orthorhombic MgCoMnF6 (space group Pnc2, orthorhombic) by r2SCAN+U → computed band-gap energy 3.40 eV
triclinic LiSiBO4 (space group P1, triclinic) by HSE06 with spin-orbit coupling → computed band-gap energy 8.46 eV
monoclinic ordered Cs0.5Na0.5BiO2 (space group C2, monoclinic) by HSEsol → computed band-gap energy 2.97 eV
orthorhombic SnBr2 (space group Pnma, orthorhombic) by HSE06 → computed band-gap energy 3.40 eV [measured: band gap 3.4 eV (powder, 300 K, diffuse reflectance)]
trigonal V7S8 (space group P-3m1, trigonal) by PBE → computed band-gap energy 0.00 eV
MnPd2Zn (space group I4/mmm) by PBE → computed band-gap energy 0.00 eV
K2S2O6 (space group P321) by HSE06 → computed band-gap energy 7.02 eV
monoclinic NaSbS2 (space group P2_1/c, monoclinic) by HSE06 → computed band-gap energy 1.89 eV [measured: NaSbS2 (C2/c): optical gap 1.73 eV (at room temperature, by diffuse reflectance, on a powder)]
MgTe (space group P42/mnm) by HSEsol → computed band-gap energy 3.26 eV [measured: MgTe (phase not stated): band gap 3.5 eV (approximate)]
CaSc3O5 (space group C2/m) by PBE → computed band-gap energy 0.00 eV
Rb2Li3AlO4 (space group Ibam) by HSE06 → computed band-gap energy 5.73 eV
cubic K2GeH6 (space group Fm-3m, cubic) by r2SCAN → computed band-gap energy 1.35 eV
monoclinic NaBe(SO4)(OH) (space group P2_1/c, monoclinic) by DD-r2SCANH → computed band-gap energy 10.80 eV
monoclinic CoRhSe4 (space group P2/m, monoclinic) by r2SCAN → computed band-gap energy 0.00 eV
tetragonal KMgBi (space group P4/nmm, tetragonal) by HSEsol → computed band-gap energy 1.02 eV [measured: band gap 0.02 eV (single crystal, 5.2 K, scanning tunnelling spectroscopy)]
orthorhombic Li3NbO4 (space group Pnma, orthorhombic) by HSE06 → computed band-gap energy 6.88 eV